Crystal	Space group	System	Method	Remark	Result	expt.
trigonal intermetallic NiAgIn	P3m1, trigonal	-1% [1-100] uniaxial strain	GGA-PBEsol	-	density of electronic states g(E) within roughly 0.2 eV on either side of the Fermi level 0.495 states/eV per atom; E(ε) − E(0) 0.372 meV per atom; uniaxial stress σ (positive in tension) -0.607 GPa	-
tetragonal barium zirconium titanium oxide (Ba2ZrTiO6)	P4mm, tetragonal	-	r2SCAN0	-	calculated direct gap Eg,dir 5.028 eV	-
monoclinic Zr3CN2	C2/m, monoclinic	-	GGA-PBEsol	-	formation energy -1.6 eV/atom	-
TaNbP2	Imm2	Imm2 order with 50% unlike pairs	PET-OMAD-S (machine-learned potential)	-	volume per atom 16 Å³/atom	-
trigonal InGa3Se3S	P3m1, trigonal	(0001) in-plane biaxial strain of -0.8%	HSE06@PBE	-	calculated band-gap energy 1.6 eV	-
monoclinic gallium indium oxide (GaInO3)	Cm, monoclinic	-	GGA-PBEsol	-	volume per atom 12 Å³/atom	GaInO3 (P63/mmc): volume = 11.42 Å³/atom (diffraction)
stannite-type copper manganese tin selenide	-	-	GGA-PBEsol	-	lattice constant a 5.703 angstrom; c 11.29 angstrom; mass density 5.575 g cm⁻³; mean nearest-neighbour distance 2.428 angstrom	a = 5.744 Å (tetragonal), density = 5.43 g/cm³ (tetragonal, X-ray density)
rhombohedral bismuth titanium oxide (BiTiO3)	R3m, rhombohedral	-	DFT-LDA	-	formation energy -2.5 eV/atom	-
ScGaN2	R-3m	-0.5% biaxial strain in the (0001) plane	PET-MAD-S 1.6 (machine-learned potential)	-	E(ε) − E(0) 0.881 meV per atom; mean in-plane stress σ∥ (positive = tensile) -2.753 GPa	-
trigonal aluminum indium gallium arsenide (Al2InGa3As6)	P31m, trigonal	-	r²SCAN	-	average electron effective mass 0.08 m_0	-
InGa2P2Bi	P3m1	-	PET-OMAD-S (machine-learned potential)	-	volume per atom 25 Å³/atom	-
palladous bromide	-	nanosheet	GGA-PBEsol	without LO-TO splitting	highest-frequency Γ mode without LO–TO splitting 178 cm-1	-
spinel cobalt rhodium oxide	-	(001) in-plane biaxial strain of +2%	mBJ	-	magnetization M 0.0 μB/atom	-
monoclinic intermetallic TaW4	C2/m, monoclinic	(001) in-plane biaxial strain of -2.4%	GGA-PBEsol	-	volume per atom 16 Å³/atom	-
hexagonal cesium lanthanum titanium sulfide (CsLaTi2S6)	P-6m2, hexagonal	P = 1.5 GPa	r²SCAN	-	density of electronic states g(E) within roughly 0.2 eV on either side of the Fermi level 0.221 states/eV per atom	-
ZrSeTe	-	sheet, on the lattice of MoSeTe	GGA-PBE	-	mean nearest-neighbour distance 2.737 angstrom; vertical height h between the lowest and highest atoms 3.912 angstrom; average Zr-site bond length (6 nearest neighbors) 2.791 angstrom	-
boron antimonide	-	nanosheet	GGA-PBE	-	electron affinity χ 4.2 eV	-
K3LiO2	Pn-3m	-	GGA-PBEsol	-	volume per atom 19 Å³/atom	-
2H delafossite copper(I) gallium oxide	-	-	GW (G0W0 from PBE)	-	calculated band-gap energy 2.3 eV	CuGaO2 (delafossite): optical gap = 3.6 eV (direct absorption edge)
AlSb	F-43m	-	WC	-	relative total energy (I-4m2 phase taken as zero) -187.2 meV per atom	-
monoclinic InGa3N2As2	Pm, monoclinic	-	MS2	-	volume per atom 18 Å³/atom	-
rhombohedral ordered In0.4Ga0.6P	R3m, rhombohedral	-	r²SCAN	-	mass density 4.402 g cm⁻³; mean nearest-neighbour distance 2.405 angstrom; lattice constant a 3.979 angstrom; c 48.99 angstrom; average P-site bond length (4 nearest neighbors) 2.443 angstrom	-
rhombohedral diantimony tritelluride	R-3m, rhombohedral	-	PBE+D3	-	volume per atom 33 Å³/atom	volume = 31.24 Å³/atom (diffraction)
InAlN2	Pmn21	at 4.5 GPa	GGA-PBE	-	lowest optical-branch frequency at the BZ center (negative for an imaginary mode) 98.62 cm-1	-
Hf2Zr2AuCu	C2/m	-4.5% biaxial strain in the (010) plane, other dimensions held	GGA-PBEsol	-	mean nearest-neighbour distance 2.775 angstrom; minimum first-shell distance around Zr 2.754 angstrom; maximum first-shell bond length around zirconium 3.208 angstrom	-
trigonal platinum disulphide	P-3m1, trigonal	-	PBE+D3(BJ)	-	volume per atom 17 Å³/atom	volume = 18.26 Å³/atom (diffraction)
rhombohedral lanthanum zirconium oxide (La4Zr3O12)	R-3, rhombohedral	under biaxial strain of +1% in the (0001) plane, other dimensions fixed	GGA-PBEsol	-	average electron effective mass 1.68 m_0	-
alpha-LiH2N	I-4	-	PET-MAD-S 1.6 (machine-learned potential)	-	volume per atom 8 Å³/atom	volume = 8.15 Å³/atom (diffraction)
ordered Hf0.8Zr0.2S2	-	nanosheet, +1% in-plane uniaxial strain perpendicular to the shortest lattice vector	DFT-LDA	-	electron affinity χ 5.4 eV	-
GeSi3O8	C2	+1.2% biaxial strain in the (001) plane	r²SCAN	-	mh* (harmonic average over directions) 2.369 m_0	-
Hf2Ag	I4/mmm	+1.5% biaxial strain in the (001) plane	GGA-PBEsol	without LO-TO splitting	highest-frequency Γ mode without LO–TO splitting 161 cm-1	-
tetragonal intermetallic LaFe2Pb2	I4/mmm, tetragonal	-	GGA-PBEsol	-	magnetization M 1.0 μB/atom	-